Computed values

Cu3Mg(OH)6Cl2 (space group P-3m1) was studied in LAK, where its volume per atom equals 11.1 Å^3/atom. In experiments on it, the volume is 10.88 Å³/atom (293 K, diffraction).

Within revPBE+D3, Ruddlesden–Popper Ti2Sr3O7 (space group I4/mmm) is found to have a lattice parameter along the a axis of 3.906 Å and a unit cell dimension c of 20.325 Å. When Ti2Sr3O7 (I4/mmm) is measured, a = 3.899, c = 20.308 Å (Ruddlesden-Popper n=2).

ZnEr2BaO5 (space group Pnma) was studied in r2SCAN+D3, where its lattice parameter along the a axis equals 12.182 Å, its b lattice parameter equals 5.646 Å and its unit cell dimension c equals 6.972 Å. When it is measured, a = 12.298, b = 5.694, c = 7.045 Å (diffraction, on the paper's own axes).

Within BLYP, Sn3Hf5 (space group P6_3/mcm) is found to have a lattice parameter along the a axis of 8.558 Å and a unit cell dimension c of 5.808 Å. When Sn3Hf5 (P63/mcm) is measured, a = 8.366, c = 5.708 Å (powder X-ray diffraction).

BaTe4O9 (space group C2/c) was studied in PBE+D3, where its calculated electronic band gap equals 2.98 eV.

vacancy-ordered double perovskite Cs2TeBr6 was studied in HSEsol, where its calculated electronic band gap equals 2.59 eV. Experiment gives it an optical gap of 2.2 eV (optical).

Within optB88-vdW, alpha-Sn is found to have a lattice parameter along the a axis of 6.632 Å. In the lab, it shows a = 6.49 Å (293 K, semiconducting tin).

Within optB88-vdW, CeRhAs (space group Pnma) is found to have a magnetization M of 0.00 μB/atom.

paratellurite (TeO2) was studied in DFT (PBEsol), where its volume per atom equals 14.6 Å^3/atom. In the lab, TeO2 (P41212) shows a volume of 14.66 Å³/atom (diffraction).

Within PBE+D3, rock-salt ZrC is found to have a lattice parameter along the a axis of 4.673 Å. Experiment gives it a = 4.696 Å (polycrystal, 97.3% dense, XRD with Si internal standard).

L12 Pt3Tm was studied in optB88-vdW, where its lattice parameter along the a axis equals 4.092 Å. Experimentally, it has a = 4.042 Å (ordered Cu3Au type).

monoclinic WZnO4 was studied in optB86b-vdW, where its isotropic shear modulus equals 53.5 GPa, its isotropic Young's modulus equals 144 GPa, its Poisson's ratio of a randomly oriented polycrystal equals 0.342, its elastic constant C11 equals 223 GPa, its elastic constant C12 equals 107 GPa and its elastic constant C13 equals 117 GPa.

Within PBE0, tetragonal Cd3P2 (on the r2SCAN structure) is found to have a calculated smallest direct gap of 1.27 eV. Experimentally, it has a band gap of 0.5 eV (bulk).

Mn2O3 (space group Pbca) was studied in HSE06+D3, where its volume per atom equals 10.3 Å^3/atom. When it is measured, the volume is 10.44 Å³/atom (diffraction).

CuP2 (space group P2_1/c) was studied in revTPSS, where its volume per atom equals 15.7 Å^3/atom. When it is measured, the volume is 16.14 Å³/atom (diffraction).

Within HSEsol, NaH3Se2O6 (space group P2_1/c) is found to have a calculated electronic band gap of 5.93 eV. Measurements on NaH3Se2O6 (P21/c) find an optical gap of 4.95 eV (α, single crystal, 293 K, optical absorption edge).